Computed values

In experiments on CS2 (Cmce) at ambient pressure, the highest zone-centre phonon is 1530 cm⁻¹ (ATR infrared). HSE06+D3 gives CS2 in Pnma (at 2 GPa) (remark: without LO-TO splitting) a highest-frequency Γ mode without LO–TO splitting of 1579 cm-1.
N12 gives Zn<sub>3</sub>N<sub>2</sub> in R-3c (remark: without LO-TO splitting) a highest-frequency Γ mode without LO–TO splitting of 530 cm-1.
PET-OMat-S (machine-learned potential) predicts that Ta<sub>4</sub>V in I4/m (remark: without LO-TO splitting) has a highest-frequency Γ mode without LO–TO splitting of 202 cm-1.
PET-MAD-S 1.6 (machine-learned potential) predicts that AlB2N2Sb in P3m1 (remark: without LO-TO splitting) has a highest-frequency Γ mode without LO–TO splitting of 946 cm-1.